We ran PW91 on In3GaAl2Sb6 (space group P-4m2) (remark: doubtful: it includes the strain energy of another functional's geometry) and found that its formation energy is -0.13 eV per atom.

When wurtzite GaN (at 12 GPa) is calculated with PET-OMAD-S (machine-learned potential), the volume is 10.7 Å³ per atom. As measured, GaN (P63mc) at ambient pressure has a volume of 11.52 Å³/atom (diffraction).

We ran PET-MAD-S 1.6 (machine-learned potential) on rhombohedral GeTe (-0.8% biaxial strain parallel to (0001)) (remark: without LO-TO splitting) and found that its highest zone-center phonon is 151 cm⁻¹. In the lab, unstrained GeTe (rhombohedral, R3m) shows a highest zone-centre phonon of 122 cm⁻¹ (A1 mode, Raman).

We ran PBE+U on RbCdVF6 (space group Imma, #74) and found that its formation energy is -2.98 eV per atom.